Computed values

When Cs2Cu2Se4Ti [P4_2/mcm] is calculated with PBEsol, the a is 5.781 Å and the length of lattice vector c is 14.22 Å. When it is measured, a = 5.852 Å (153 K, X-ray diffraction).